1. CdHgSeTe (R3m), at 2 GPa: HSE06+D3(BJ) theoretical VBM–CBM gap 0.39 eV
2. willemite-II trisilicon tetranitride, under an applied pressure of 1.5 GPa: GGA-PBE theoretical VBM–CBM gap 4.06 eV [lab value: Si3N4 (Fd-3m) at ambient pressure: band gap 5.05 eV]
3. intermetallic IrAl2 (I4/mcm, #140), constrained to the IrCo2 lattice: GGA-PBE mean nearest-neighbor separation 2.486 Å, ⟨dNN⟩ (Al site, 5-fold coordination) 2.503 Å
4. indium gallium oxide InGaO3 (R-3c, #167): HSE06@PBE theoretical VBM–CBM gap 2.65 eV [lab value: InGaO3 (β-Ga2O3 type, C2/m): band gap 3.3 eV (approximate)]
5. intermetallic AgCuAl2 (Cm, #8): EAM (force field) (remark: doubtful: it relaxed to a cell whose proportions differ from the given one's by over 8%) bulk elastic modulus 120 GPa
6. PtCu2 (P-3m1): revPBE DOS within ~0.2 eV of EF 0.382 states/eV per atom, average electron speed at the Fermi level 7.926 10⁵ m/s
7. MnP-type cobalt monophosphide: GGA-PBEsol DOS within ~0.2 eV of EF 0.511 states/eV per atom
8. ordered ZnSe0.5Te0.5 (R3m, #160), +1% uniaxial strain parallel to [0001]: r2SCAN meta-GGA total energy per atom referenced to zero strain 0.637 meV/atom, uniaxial stress σ (positive in tension) 0.852 GPa
9. HfS2, sheet: GGA-PBE conduction band minimum below the vacuum level 5.09 eV
10. anti-CdCl2-type cesium monoxide, biaxially strained by +2% in the (0001) plane, cell otherwise fixed: GGA-PBEsol total energy per atom referenced to zero strain 2.017 meV/atom, average of the two in-plane principal stresses (tension taken as positive) 0.549 GPa
11. Ba3Si6N2O12 (P-3, #147), -2% uniaxial strain parallel to [1-100]: r2SCAN meta-GGA theoretical VBM–CBM gap 5.36 eV [lab value: unstrained Ba3Si6N2O12 (P-3): optical gap 5.25 eV (powder, Tauc plot with exponent 1/2, diffuse reflectance)]
12. Be2Cd2SeTe3 (C2, #5): GGA-PBEsol formation energy per atom -0.42 eV atom⁻¹
13. high-temperature LaIr2Si2: GGA-PBE (remark: doubtful) DOS within ~0.2 eV of EF 0.603 states/eV per atom
14. ordered WS0.5Se1.5, 2D sheet: GGA-PBEsol (remark: doubtful) electron effective mass m* 0.45 m₀
15. hcp lanthanum metal (P63/mmc, #194): WC mean atomic volume 35.0 Å3/atom [lab value: La (Fm-3m): volume 37.13 Å³/atom (diffraction)]
16. ordered Sn0.25Si0.75 (P-4m2, #115): GGA-PBE a-axis length 4.063 Å, unit cell dimension c 5.790 Å, D_calc 3.527 g/cm^3, mean nearest-neighbor separation 2.455 Å, shortest Sn nearest-neighbour distance 2.581 Å, longest Sn–neighbour distance in the first coordination sphere 2.581 Å
17. manganese monotelluride (MnTe) (P63/mmc, #194), biaxial ε∥ = +0.5%, (11-20) plane: PBE+rVV10L (remark: doubtful) DOS within ~0.2 eV of EF 0.346 states/eV per atom
18. BN (F-43m), at 1.5 GPa: GW (G0W0@PBE) theoretical minimum vertical band gap 11.07 eV [lab value: BN (hexagonal layered, P63/mmc): smallest direct gap 6.36 eV (film, 300 K, photocurrent excitation spectroscopy)]
19. intermetallic MoIrCoNi (Pmmm, #47): SevenNet-l3i5 (machine-learned potential) wavenumber of the lowest-lying optical phonon at the Brillouin zone centre (negative if imaginary) 56.66 1/cm
20. intermetallic AuCu5Sn6 (P-3m1, #164), -0.75% uniaxial strain parallel to [0001]: r2SCAN meta-GGA a-axis length 4.185 Å, unit cell dimension c 15.23 Å, D_calc 8.818 g/cm^3, mean nearest-neighbor separation 2.608 Å, shortest Au nearest-neighbour distance 2.667 Å, longest Au–neighbour distance in the first coordination sphere 2.823 Å
21. cubic hafnium dioxide (Fm-3m, #225): GGA-PBE wavenumber of the lowest-lying optical phonon at the Brillouin zone centre (negative if imaginary) 225.5 1/cm
22. W3MoSe6Te2 (Pmm2): PBE+D3(BJ) theoretical VBM–CBM gap 0.73 eV
23. rutile TiO2 (P42/mnm): BLYP bulk elastic modulus 198 GPa [lab value: bulk modulus 215 GPa (rutile)]
24. scandium lutetium indium oxide ScLuIn2O6 (I-42m, #121): r2SCAN meta-GGA electron effective mass m* 1.13 m₀
25. SnHfSiO6 (P2221, #17), P2221 ordered phase, 100% dissimilar pairs: revPBE theoretical VBM–CBM gap 3.03 eV
26. CsLi6BiO6 (R-3m): GGA-PBE mean atomic volume 11.6 Å3/atom
27. Sb2Se2Te (R3m, #160): DFT-LDA formation energy per atom -0.24 eV atom⁻¹
28. ordered Ga0.5Al0.5N (P3m1, #156): r2SCANh+SOC theoretical VBM–CBM gap 3.89 eV
29. indium gallium phosphide In2GaP3 (I-4m2, #119): PET-MAD-S 1.6 (machine-learned potential) bulk elastic modulus 69 GPa
30. vanadium tantalum niobium oxide VTa2NbO8 (Cmm2, #35): GGA-PBEsol DOS within ~0.4 eV of EF 0.406 states/eV per atom, spin polarization around the Fermi energy 28.85 %, largest on-site spin moment 1.977 μ_B
31. WMo3S8 (Imm2), -1.5% biaxial strain in the (010) plane, other dimensions held: MACE-MPA-0+D3(BJ) (machine-learned potential) total energy per atom referenced to zero strain 9.655 meV/atom, average of the two in-plane principal stresses (tension taken as positive) -6.022 GPa
32. GeSi2O6 (C222, #21): rigid-ion Morse (force field) wavenumber of the lowest-lying optical phonon at the Brillouin zone centre (negative if imaginary) -60.29 1/cm